Computed values

quartz-type BPO4 (P3121)
functional: DFT-HSE06
Young's modulus E from the HSE06 hybrid functional: 199 GPa
shear modulus calculated with the HSE06 hybrid functional: 89 GPa
B (HSE06): 89 GPa
specific stiffness (E/ρ): 66.2 GPa cm³/g
experiment: BPO4 (I-4): bulk modulus = 56 GPa (powder, high-pressure X-ray diffraction)